First-principles data

Ru₂Co₂NiSi₁₀ (Cm) / MACE-MPA-0 (machine-learned potential) / modulus of rigidity (Hill average): 48.28 GPa / aggregate Young's modulus Y (VRH): 132.1 GPa
Ga₂Al₂N₃Sb (Pm) / LDA / average volume per atom: 14.3 Å3/atom
Li4NH (I41/a) / HSE06@PBE / calculated minimum direct band gap: 3.498 eV
Si6C5Ge (P3m1) / MACE-MPA-0 (machine-learned potential) (remark: doubtful: it includes the strain energy of another functional's geometry) / heat of formation: -0.09 eV per atom
As₂Se₃, 2D sheet, uniaxial strain of +2.4% parallel to the shortest primitive vector, no Poisson relaxation / PBEsol / electron affinity: 4.72 eV
Mn₃PdFe₃ (R3) / PBEsol (remark: doubtful) / average volume per atom: 10.8 Å3/atom
MoSeTe (P6₃mc) / r2SCAN / calculated bandgap energy: 0.65 eV
CdO (P4₂/mnm) / PBEsol (remark: without LO-TO splitting) / maximum zone-center phonon frequency (no LO-TO splitting): 489 1/cm [observed: CdO (rocksalt, Fm-3m): highest zone-centre phonon = 262 cm⁻¹ (infrared measurements)]
ordered Sn₀.₅Si₀.₅O₂ (Cmmm), under biaxial strain of -1% in the (001) plane / PW91 / calculated bandgap energy: 1.96 eV
ordered NbW₀.₇₅Mo₀.₂₅ (Pm), under biaxial strain of -1.5% in the (001) plane / PBEsol / electronic density of states near the Fermi level (within about 0.2 eV): 0.603 states/eV per atom
Nb₆AsP₅ (Cm) / PET-MAD-S 1.6 (machine-learned potential) (remark: without LO-TO splitting) / maximum zone-center phonon frequency (no LO-TO splitting): 376 1/cm
MgCl₂ (P6₃/mmc) / PBEsol / modulus of rigidity (Hill average): 10.81 GPa / aggregate Young's modulus Y (VRH): 29.54 GPa / C11: 41.04 GPa / C12: 36.98 GPa / C13: 13.29 GPa
Hf₃ZrCN₃ (Pmm2), under biaxial strain of -2% in the (001) plane / PBEsol / distance from Zr to its farthest first-shell neighbor: 2.307 angstrom / relative change in the (001) interplanar spacing: 1.327 %
GeTe, 2D sheet, under an in-plane biaxial strain of +1% / SevenNet-0 (machine-learned potential) / min. optical phonon freq. at Γ (imag. as negative): 55.77 1/cm
Pb₂ZrNbO₆ (P4/mmm), -1.2% [100] uniaxial strain / PBEsol / calculated bandgap energy: 0.00 eV
MnCo (P6̄m2), +3% strain along [0001], no Poisson relaxation / LDA (VWN) / electronic density of states near the Fermi level (within about 0.2 eV): 1.395 states/eV per atom / Fermi-surface average of vF: 3.095 10⁵ m/s
Hf₃Zr₂C₂N₃ (R3m), under biaxial strain of -1.6% in the (0001) plane / PBE / average volume per atom: 12.0 Å3/atom
Ge4STe3 (Pm), +2.25% biaxial strain in the (001) plane / rev-vdW-DF2 / a: 4.416 angstrom / b lattice parameter: 4.209 angstrom / unit-cell edge length c: 11.93 angstrom / mass density: 5.304 g/cm3 / ⟨dNN⟩: 2.717 angstrom / shortest Ge–X distance (X in the first shell): 2.486 angstrom
ordered W₀.₁₂₅Mo₀.₈₇₅N (P3m1) / r2SCAN+SOC / average volume per atom: 10.1 Å3/atom
PtCuAl₂ (Cm) / PBE / average volume per atom: 14.4 Å3/atom
Sc3Al2N5 (Immm) / PBEsol (remark: doubtful) / effective mass of electrons: 0.34 mₑ
Na₃AlP₂ (C2/c), -4.5% equibiaxial strain in (001), other strain components zero / HSE06@PBE / calculated minimum direct band gap: 2.706 eV
Li₂SnF₆ (P3̄1m), -0.5% [112̄0] uniaxial strain / PBE / average volume per atom: 11.3 Å3/atom
ordered Cd₀.₅Zn₀.₅Te (P3m1), under biaxial strain of -2.4% in the (0001) plane / PBE / average volume per atom: 31.7 Å3/atom
LiInIr₄O₈ (F4̄3m) / SevenNet-0 (machine-learned potential) (remark: without LO-TO splitting) / maximum zone-center phonon frequency (no LO-TO splitting): 461 1/cm
In₅AlN₆ (P31m) / PET-MAD-S 1.6 (machine-learned potential) / heat of formation: -0.36 eV per atom
LuGa₂AlO₆ (Cm) / PBEsol / mass density: 6.387 g/cm3 / ⟨dNN⟩: 1.859 angstrom / a: 12.56 angstrom / b lattice parameter: 3.138 angstrom / unit-cell edge length c: 5.917 angstrom / β angle of the conventional unit cell: 102.9 °
ordered Ge₀.₁₂₅Si₀.₈₇₅ (P4̄3m) / PET-OMat-S (machine-learned potential) (remark: without LO-TO splitting) / maximum zone-center phonon frequency (no LO-TO splitting): 494 1/cm
LaRh₂Ge₂ (I4/mmm) / PBE / electronic density of states near the Fermi level (within about 0.2 eV): 0.529 states/eV per atom
YScInN₃ (P3m1) / TPSS (remark: doubtful) / hole conductivity effective mass (directional harmonic mean): 0.426 mₑ
BiSb3Te6, sheet, +3% biaxial strain in its plane / PET-OMat-S (machine-learned potential) / energy relative to the unstrained structure: 11.74 meV atom⁻¹ / average in-plane stress σ2D (+ tensile, − compressive): 1.768 N/m
LaYAl₂O₆ (Imm2) / PBEsol / effective mass of electrons: 0.78 mₑ